DFT results

Calculations on SnGeSSe3 (space group Pm) with PET-MAD-S 1.6+D3(BJ) (machine-learned potential) yield a K0 of 39 GPa. Calculations on Cs2FeGaS4 (space group C2) ((001) biaxial strain, ε = +1.5%) with r²SCAN yield a largest atomic spin magnetic moment of 3.629 μB. Calculations on CuMnSb (space group I-4m2) (+2% uniaxial strain along [110]) with PBEsol yield a magnetization M of 0.00 μB per atom. With PBEsol, we obtain for Fe7Ru (space group P-6m2) (under 4 GPa) (remark: doubtful) a calculated E_gap of 0.00 eV. With PET-OMat-S (machine-learned potential), we obtain for N6Nb2Ta2WZr (space group P-6) (remark: without LO-TO splitting) a highest Γ-point phonon frequency of 650 cm^-1. In the lab, GeInSbTe4 (trigonal) at ambient pressure shows a density of 6.4722 g/cm³ (X-ray density from lattice parameters). With PBEsol, we obtain for GeInSbTe4 (space group I-4m2) (under 6 GPa) a length of lattice vector a of 5.798 angstrom, a c-axis length of 11.30 angstrom, a volumetric mass density of 7.168 g/cm³, a mean nearest-neighbor separation of 2.845 angstrom, a minimum first-shell distance around Sb of 2.899 angstrom and a largest Sb–ligand distance in the first coordination shell of 3.009 angstrom. Measurements on CrP (Pnma) find a formation enthalpy of -124 kJ/mol (give or take 0.044, at 298 K, by chemical transport). Calculations on CrP (space group P63/mmc) with PBEsol yield a formation energy from the elements of -0.07 eV/atom. Calculations on CN8Si5 (space group I-4) with LDA yield an electron effective mass m* of 0.55 m₀. Calculations on O4SiSn (space group Cmmm) with r²SCAN (remark: doubtful: it includes the strain energy of another functional's geometry) yield a formation energy from the elements of -2.21 eV/atom. In the lab, N2OSi2 (Cmc21) shows a volume of 11.82 Å³/atom (diffraction). With PBE, we obtain for N2OSi2 (space group Cmc21) a V/N of 12.2 Å³ per atom. Calculations on a freestanding sheet of Cl2Fe with HSE06 yield a largest atomic spin magnetic moment of 3.638 μB. Calculations on a freestanding sheet of InSe with PET-OMAD-S+D3(BJ) (machine-learned potential) yield a lowest q = 0 optical phonon frequency ν_opt (minus sign if imaginary) of 28.04 cm^-1.